First-principles data

Crystal	Symmetry	System	experiment	Method	Remark	V/N [A^3/atom]
V6AgSe8	R-3	-	-	HSE06	-	19
2H-NbS2	-	starting from the 2H polytype with trigonal prismatic coordination	-	LDA	-	19
SrSnO3	Imma	-1% equibiaxial strain in (100)	unstrained SrSnO3 (Pnma): volume 13.07 Å³/atom (diffraction)	PBEsol	-	13
Ba3SrFe2S9	P3m1	-	-	PBEsol	not the ground state	23